Simulation summary

compound	symmetry	case	method	remark	calculated energy band gap [eV]	experimental value
LaOBr	P4/nmm	on the r2SCAN structure	DD-RSH-CAM with spin-orbit coupling	-	6.2	band gap 5.35 eV (powder, diffuse reflectance)
rock salt vanadium monoxide	#225	DFT+U geometry obtained with the r2SCAN functional	G₀W₀@r2SCAN+U with spin-orbit coupling	-	2.8	-
chalcanthite (CuSO4·5H2O)	-	-	B3LYP	-	4.1	-
monoclinic molybdenum dioxide	#14	-	r2SCANh	-	0.0	-
cesium silver bismuth bromide (Cs2AgBiBr6)	#225	structure relaxed with r2SCAN+rVV10	mBJ	-	2.2	band gap 2.19 eV (elpasolite (double perovskite), powder, indirect)
GaV4S8	F-43m	-	OFR2	-	0.0	band gap 0.2 eV (single crystal, 300 K, extrapolation of the optical conductivity edge)
Na2Zn3(SeO3)4	#15	structure relaxed at the r²SCAN level	r2SCANh	-	4.9	-
scheelite strontium tungstate	-	structure relaxed at the r²SCAN level	mBJ	-	5.5	-
calcium tantalum oxynitride (CaTaO2N)	#26	structure relaxed at the r²SCAN level	HSE06	-	2.7	CaTaO2N (orthorhombic perovskite, Pnma): band gap 2.4 eV (powder, diffuse reflectance)
rhombohedral antimony telluride	#166	-	HSE06, corrected for spin-orbit coupling	-	0.3	band gap 0.28 eV
boron carbide (B4C)	#8	structure relaxed at the r²SCAN level	HISS	-	4.2	B4C (R-3m): band gap 2.09 eV (boron carbide, exact stoichiometry not stated; later revised value)
cotunnite-type SnCl2	Pnma	on the r2SCAN+rVV10 structure	DD-r2SCANH with spin-orbit coupling	-	4.6	band gap 3.9 eV
pseudowollastonite-type strontium metasilicate	-	-	optB86b-vdW	-	4.7	-
Ba3Ho2P4S16	#60	-	LDA	4f levels left out	2.2	-
Ca2Fe2O5	Pnma	-	B3LYP	-	3.2	-
Cs2CdGe3S8	#19	structure relaxed with r2SCAN+rVV10	LC-ωPBE	-	8.4	band gap 3.38 eV (orthorhombic)
orthorhombic LuFeO3	#62	DFT+U geometry obtained with the r2SCAN functional	r2SCAN with its own U and V	-	4.0	optical gap 2.06 eV (taking the gap as direct, at an unstated temperature, from a Tauc plot of absorbance, on a powder)
iron oxychloride (FeOCl)	#59	r2SCAN+U+rVV10 relaxed structure	G₀W₀@HSE06	-	4.0	band gap 1.9 eV
Na2In2GeSe6	#9	structure relaxed with r2SCAN+rVV10	evGW0	-	3.2	band gap 2.47 eV (monoclinic)
CsDyCdSe3	#63	structure relaxed with r2SCAN+rVV10	PBE0	4f levels left out	3.8	band gap 2.51 eV (single crystal, (001) face)
Pr3Ga3Ge2O10S3	#190	structure relaxed at the r²SCAN level	mBJ	4f levels left out	4.7	-
witherite (barium carbonate)	-	-	MS2	-	4.9	-
CsInTe2	C2/c	on the r2SCAN+rVV10 structure	TASK	-	2.6	CsInTe2 (I4/mcm): band gap 2.16 eV
MnSO4	Cmcm	-	BLYP	-	2.2	-
BaEu2ZnO5	#62	-	HSE06	-	3.1	-
delta-Er2S3	P21/m	-	B3LYP	4f levels left out	2.9	band gap 2.58 eV (monoclinic, single crystal)
Th2Se5	#60	structure relaxed at the r²SCAN level	HSE06	-	1.4	-
double perovskite Ba2YbTaO6	-	-	HSE06+D3	-	5.1	-
cubic double perovskite barium zinc tungstate	-	-	r2SCAN0	-	5.7	-
pyrite-type rhodium diselenide	-	-	rVV10	-	0.0	RhSe2 (phase not stated): optical gap 0.6 eV (298 K)
KV2O4(IO3)3	#46	structure relaxed at the r²SCAN level	an optimally tuned hybrid with spin-orbit coupling	-	3.4	-
Bi2CdS4	#12	structure relaxed with r2SCAN+rVV10	DD-r2SCANH with spin-orbit coupling	-	1.6	-